In4P2AsSb [P3m1], -3% biaxial strain in the (0001) plane
functional: LDA
cell volume per atom: 26.5 Å³ per atom

Cs2SbF5 [Cmcm]
functional: PBEsol
cell volume per atom: 21.3 Å³ per atom

tetragonal CaPtGa<sub>6</sub> [P4/mmm, #123]
functional: PBEsol
cell volume per atom: 18.6 Å³ per atom

wurtzite CdSe [P6<sub>3</sub>mc, #186], at 1 GPa
functional: WC
cell volume per atom: 27.5 Å³ per atom
experiment: CdSe (P63mc) at ambient pressure: volume 28.05 Å³/atom (diffraction)

trigonal LaAgCdSb<sub>2</sub> [P3m1, #156], at 2 GPa
functional: PBEsol
cell volume per atom: 26.6 Å³ per atom

monoclinic BaNbP<sub>2</sub>O<sub>8</sub> [C2/m, #12]
functional: HISS
cell volume per atom: 14.6 Å³ per atom

monoclinic Ba<sub>3</sub>Sr<sub>3</sub>S<sub>2</sub>Se<sub>4</sub> [C2, #5]
functional: PBEsol
cell volume per atom: 31.3 Å³ per atom

CsKCdO2 [C2/m]
functional: r2SCAN
cell volume per atom: 21.9 Å³ per atom